C16H14 (P21): calculated and measured properties

### Volume
| source | value | notes |
|---|---|---|
| r2SCAN+rVV10 | 8.98 Å³/atom | calculated |
| measured | 9.51 Å³/atom | 150 K, diffraction |
| measured | 9.25 Å³/atom | 100 K, diffraction |